First-principles data

## anti-K2NiF4-type Ca₄Bi₂O
PBEsol results
formation energy from the elements: -1.58 eV per atom

## Ga₂Al₂N₃As (#6), neutral aluminum vacancy (V(Al)) (3-fold site), 32-atom supercell
PBEsol results
largest displacement of a host atom: 0.748 Å

## ordered GaSe₀.₅S₀.₅ (#164), 2D form, 2-layer
PBE+D3(BJ) results
electron affinity (EA): 3.81 eV

## rock-salt LiH, lead-for-lithium substitution (Pb(Li)), substituted fraction x = 1/27
PBEsol results
calculated largest Eg near the Fermi energy: 1.557 eV
calculated highest occupied to lowest unoccupied eigenvalue gap: 0.000 eV

## Nb₃CN₂ (#187), neutral nitrogen vacancy (V(N)), 24-atom supercell
rev-vdW-DF2 results
density of states within about 0.4 eV of the Fermi energy: 0.355 states/eV per atom

## C16 Al₂Cu
PET-OMAD-S (machine-learned potential) results
volume per atom: 14.5 Å3/atom
lab value: volume 14.96 Å³/atom (diffraction)

## ZrO₂ (#29), (100) slab, d_slab = 8.0 Å
revPBE results
electron affinity (EA): 3.02 eV
lab value: ZrO2 (phase not stated): electron affinity 2.4 eV

## rutile GeO2 (P42/mnm), (001) surface, 5.8 Å film
PBEsol results
calculated bandgap energy: 2.16 eV
lab value: bulk GeO2 (rutile, P42/mnm): band gap 4.68 eV (10 K, optical absorption)

## ordered Ge₀.₂₅Si₀.₇₅ (#156), neutral germanium-on-silicon antisite defect (Ge(Si)) (site 6 of 9), 36-atom supercell
PW91 results
calculated highest occupied to lowest unoccupied eigenvalue gap: 0.198 eV

## Cd2Zn2Se3S (Fmm2)
PBEsol results
calculated bandgap energy: 0.68 eV

## stishovite (SiO₂) (#136), (001) slab, d_slab = 16.2 Å
PBE results
calculated bandgap energy: 2.45 eV
lab value: bulk SiO2 (P42/mnm): optical gap 8.75 eV (single crystal, 290 K, optical absorption threshold)

## TaN (P-62m)
PBE results
a: 5.232 Å
lattice parameter c: 2.922 Å
crystallographic density Dx: 14.02 g cm⁻³
mean nearest-neighbour (NN) spacing: 2.094 Å
minimum interatomic distance: 2.053 Å
lab value: a = 5.191, c = 2.906 Å (ε, hexagonal), density 14.1 g/cm³ (hexagonal, directly measured, not X-ray density)

## HfNi2GaAs (I4mm)
MACE-MPA-0 (machine-learned potential) results
bulk modulus K: 151 GPa

## ordered Hf₀.₂₅Zr₀.₅Ti₀.₂₅N (#10), carbon-for-nitrogen substitution (C(N)) (next to 2 Hf, 1 Ti and 3 Zr), substituted fraction x = 1/16
optB88-vdW results
density of states within about 0.4 eV of the Fermi energy: 0.349 states/eV per atom

## Ga₃PAsSb (#156), neutral gallium vacancy (V(Ga)) (next to 3 As and 1 Sb), 24-atom supercell
r2SCAN results
remark: doubtful
total magnetization of the cell: 0.222 μB
maximum site-projected spin moment: 0.024 μB

## PbFe₂SnO₆ (#146)
PBE results
calculated largest Eg near the Fermi energy: 0.556 eV
calculated highest occupied to lowest unoccupied eigenvalue gap: 0.556 eV

## Ba2ZrTiO6 (Fm-3m)
PBE results
volume per atom: 14.0 Å3/atom

## In2SeS (R3m)
r2SCAN+D4 results
formation energy from the elements: -0.71 eV per atom

## hcp Cd (P63/mmc), Sn substituting for Cd, under +2% of biaxial strain in the (0001) plane, 1 in 36
PBE results
density of states within about 0.4 eV of the Fermi energy: 0.374 states/eV per atom

## Ti2SiGe (C2/m), (100) surface, 4.4 Å film
PBEsol results
density of states within about 0.2 eV of the Fermi energy: 0.524 states/eV per atom

## FeIn2S4 (I41/amd)
HSE03 results
maximum site-projected spin moment: 3.350 μB

## Sb₂SSeTe (#11), 2D form, 1 monolayer
r2SCAN+rVV10 results
electron affinity (EA): 4.41 eV

## ordered Sc₀.₆Ga₀.₄N (#139)
PBE results
hole effective mass (harmonic mean over directions): 0.286 m₀

## Ba₂SrTi₃O₉ (#156)
PBE results
crystallographic density Dx: 5.503 g cm⁻³
mean nearest-neighbour (NN) spacing: 2.059 Å
a: 5.687 Å
lattice parameter c: 7.002 Å
mean bond length at the Ba site for 12-fold coordination: 2.857 Å
mean bond length at the Sr site for 12-fold coordination: 2.839 Å

## HfZr4TaNbN7 (Cm)
PBEsol results
remark: doubtful: it includes the strain energy of another functional's geometry
formation energy referenced to the C2/m phases of HfZr₄Nb₂N₇ and HfZr₄Ta₂N₇: -0.528 meV per atom

## Cu2NiSn (Pmmn)
PBEsol results
density of states within about 0.2 eV of the Fermi energy: 0.416 states/eV per atom

## TaMoSe₄ (#187), indium-for-molybdenum substitution (In(Mo)), substituted fraction x = 1/4
rev-vdW-DF2 results
a: 3.449 Å
lattice parameter c: 12.81 Å
⟨dNN⟩ (dopant site, 6-fold coordination): 2.717 Å
per-atom volume change ΔV/V0: 3.268 %

## TaMoC2 (P-6m2), neutral H interstitial, 36-atom cell, from the pure elements
LDA results
remark: doubtful: it includes the strain energy of another functional's geometry
defect formation enthalpy ΔHf: -0.55 eV

## RhNiAl₂ (#123), (110) slab, d_slab = 10.4 Å
PBE results
remark: doubtful: it includes the strain energy of another functional's geometry
surface energy: 1.56 J m-2

## CrTaC₂ (#166)
PBEsol results
a: 3.073 Å
lattice parameter c: 14.31 Å
crystallographic density Dx: 10.94 g cm⁻³
mean nearest-neighbour (NN) spacing: 2.115 Å
minimum interatomic distance: 2.090 Å

## TaSiC2 (P3m1), V substituting for Si, 1 in 9
PET-MAD-S 1.6 (machine-learned potential) results
ΔE_sub: -0.25 eV

## 1T-HfS₂, 2D form, 3-layer
HSE06@PBE results
electron affinity (EA): 4.86 eV